{"compound": "C17H13ClO2", "space_group": "No. 4", "method": "r2SCAN+rVV10 shifted to the HSE06 gap", "nb(589 nm)": 1.76, "principal index of refraction at λ = 589 nm with vibration direction 35° from c": 1.78, "refractive index at 589 nm in a direction 43° from the a axis": 1.98}
{"compound": "A15 PtTi3", "method": "r²SCAN", "slope of ln(magnetic moment) vs. ln(volume)": 1.63, "B [GPa]": 165}
{"compound": "YKP4O12", "space_group": "No. 15", "method": "r2SCAN + SOC", "hole-band spin splitting [meV]": 0.00, "valence-band spin-splitting strength αv [eV Å]": 0.00, "conduction band spin-splitting energy [meV]": 0.00, "spin-splitting coefficient α for conduction electrons [eV Å]": 0.00}
{"compound": "Ba3YbNb2O9", "space_group": "P-3m1", "method": "r²SCAN", "saturation magnetization [T]": 0.004, "P(EF) [%]": -73}
{"compound": "henmilite (Ca2CuB2O12H12)", "method": "r²SCAN", "rate of change of the band gap with pressure [meV/GPa]": -5.9, "calculated volumetric deformation potential of the energy gap [eV]": 0.25, "calculated slope of the minimum direct gap vs. ln(V/V0) [eV]": 0.15, "B [GPa]": 42.1}
{"compound": "InNb3C", "space_group": "No. 63", "method": "r²SCAN", "Nb 4d orbital occupancy per atom": 4.1, "EF-referenced center of mass of the occupied Nb 4d partial DOS [eV]": -2.60, "In 5s orbital occupancy per atom": 1.0, "EF-referenced center of mass of the occupied In 5s partial DOS [eV]": -6.49, "In 5p orbital occupancy per atom": 2.3, "EF-referenced center of mass of the occupied In 5p partial DOS [eV]": -2.73}
{"compound": "Se2S", "space_group": "P1", "method": "r2SCAN+rVV10", "elastic constant C11 [GPa]": 49.6, "elastic constant C12 [GPa]": 7.0, "elastic constant C13 [GPa]": 8.8, "elastic constant C22 [GPa]": 46.7, "elastic constant C23 [GPa]": 3.5, "elastic constant C33 [GPa]": 18.1}
{"compound": "AuAgF4", "space_group": "No. 140", "method": "r2SCAN shifted to the HSE06 gap", "n(E ⊥ c) at 589 nm": 1.97, "refractive index at 589 nm for light polarized along c": 2.24}
{"compound": "Al2Au4Ca3", "space_group": "No. 12", "method": "r²SCAN", "elastic constant C46 [GPa]": -6.7}
{"compound": "CrAgNaBr6", "space_group": "No. 149", "method": "r2SCAN+U+rVV10", "Ag atomic magnetic moment μ(Ag) [μ_B]": -0.28, "Cr atomic magnetic moment μ(Cr) [μ_B]": 2.90, "Br atomic magnetic moment μ(Br) [μ_B]": -0.12}
{"compound": "AuRhHf", "space_group": "No. 107", "method": "r²SCAN", "plasma frequency [eV]": 3.28, "rms band velocity at the Fermi level [×10⁵ m/s]": 3.15, "λ × ρ0 [×10⁻¹⁶ Ω m²]": 15.9, "minimum plasma frequency [eV]": 2.62, "ħω_p (max) [eV]": 3.57, "ρλ product along the best axis [×10⁻¹⁶ Ω m²]": 13.9}
{"compound": "SnCuPdY", "space_group": "No. 216", "method": "r²SCAN", "average Bader charge of Y [e]": 1.64, "average Bader charge of Pd [e]": -1.02, "average Bader charge of Cu [e]": -0.41, "average Bader charge of Sn [e]": -0.21}
{"compound": "NaZn13", "space_group": "Fm-3c", "method": "r²SCAN", "average volume per atom [Å^3/atom]": 15.7, "expt.": "volume = 16.55 Å³/atom (diffraction)"}
{"compound": "K2MgPa2Se6", "space_group": "C2/m", "method": "r2SCAN+rVV10", "heat of formation [eV per atom]": -1.59}
{"compound": "SrCl6F2", "space_group": "P-1", "method": "r2SCAN+rVV10", "Bader volume averaged over Sr sites [Å^3]": 18.3, "Bader volume averaged over Cl sites [Å^3]": 28.1, "Bader volume averaged over F sites [Å^3]": 15.0}
{"compound": "MgFe2F6", "space_group": "Pnnm", "method": "r2SCAN+U", "formation energy relative to the convex hull [meV per atom]": 55, "volumetric mass density [g/cm3]": 3.69}
{"compound": "AlAgGeSe4", "space_group": "No. 82", "method": "r2SCAN+rVV10", "energy offset between the first and second valence bands [eV]": 0.37}
{"compound": "AuPd3Zr8", "space_group": "No. 123", "method": "r²SCAN", "Zr 4d orbital occupancy per atom": 3.0, "EF-referenced center of mass of the occupied Zr 4d partial DOS [eV]": -1.71, "Pd 4d orbital occupancy per atom": 9.2, "EF-referenced center of mass of the occupied Pd 4d partial DOS [eV]": -3.83, "Au 5d orbital occupancy per atom": 9.6, "EF-referenced center of mass of the occupied Au 5d partial DOS [eV]": -5.25}
{"compound": "TiP2O7", "space_group": "No. 4", "method": "r2SCAN + SOC", "hole-band spin splitting [meV]": 4, "conduction band spin-splitting energy [meV]": 4, "spin-splitting coefficient α for conduction electrons [eV Å]": 0.05}
{"compound": "RuLa7Br12", "space_group": "No. 148", "method": "r2SCAN+rVV10", "conduction-band effective mass [m0]": 8.60}
{"compound": "ZnPt3Sc4", "space_group": "No. 166", "method": "r²SCAN", "G [GPa]": 31.8, "elastic modulus [GPa]": 88.3, "ν": 0.39, "volumetric mass density [g/cm3]": 9.65, "B [GPa]": 130, "elastic anisotropy (universal index)": 2.3}
{"compound": "VNaSe2", "space_group": "No. 166", "method": "r²SCAN", "saturation magnetization [T]": 0.28, "P(EF) [%]": 100}
{"compound": "Co4Hf2ScSi4", "space_group": "No. 71", "method": "r²SCAN", "average Bader charge of Sc [e]": 1.57, "average Bader charge of Hf [e]": 1.65, "average Bader charge of Co [e]": -0.61, "average Bader charge of Si [e]": -0.61}
{"compound": "Zr4C3P", "space_group": "No. 194", "method": "r²SCAN", "elastic constant C11 [GPa]": 377, "elastic constant C12 [GPa]": 105, "elastic constant C13 [GPa]": 117, "elastic constant C33 [GPa]": 392, "elastic constant C44 [GPa]": 162}
{"compound": "WCr3", "space_group": "P4/mmm", "method": "r²SCAN", "imaginary part of the interband dielectric function at 0.5 eV": 13, "imaginary part of the interband dielectric function at 0.75 eV": 14, "imaginary part of the interband dielectric function at 1 eV": 18, "imaginary part of the interband dielectric function at 1.25 eV": 21, "imaginary part of the interband dielectric function at 1.5 eV": 27, "imaginary part of the interband dielectric function at 2 eV": 35}
{"compound": "UGeO4", "space_group": "No. 141", "method": "r2SCAN+U", "calculated direct band gap [eV]": 1.58, "calculated band gap with SOC [eV]": 1.31}
{"compound": "Rh4Sc3Si4", "space_group": "No. 71", "method": "r²SCAN", "nearest-neighbour bond length d(Rh–Si) [angstrom]": 2.37, "nearest-neighbour bond length d(Sc–Si) [angstrom]": 2.78}
{"compound": "AuAg5Ba6", "space_group": "No. 65", "method": "r²SCAN", "lightness in the CIE L*a*b* color space": 65, "a* coordinate in CIELAB color space": -5, "CIE 1976 b* coordinate": -17, "C*ab": 18}
{"compound": "Cr2K2HAsO10", "space_group": "No. 145", "method": "r2SCAN + SOC", "r²SCAN bandgap including SOC [eV]": 3.12}
{"compound": "Rb2SrMgBr6", "space_group": "P21/c", "method": "r2SCAN+rVV10 shifted to the HSE06 gap", "static index of refraction (electronic only)": 1.73, "ε_inf": 3.00, "refractive index at 589 nm": 1.76, "birefringence Δn at long wavelengths": 0.003, "refractive-index anisotropy at 589 nm": 0.003, "Vd": 36}
{"compound": "HfCoRhCu", "space_group": "Pmmm", "method": "r²SCAN", "remark": "metallic, and in good metals electrons carry most of the heat", "Pugh's ratio B/G": 2.03, "longitudinal acoustic velocity [km s⁻¹]": 5.04, "vt [km s⁻¹]": 2.75, "mean acoustic wave velocity [km s⁻¹]": 3.06, "Debye temperature [K]": 380, "minimum lattice thermal conductivity [W/mK]": 1.0}
{"compound": "Bi2InTi5", "space_group": "No. 140", "method": "r²SCAN", "density of states at the Fermi level with spin-orbit coupling [per eV per atom]": 0.83}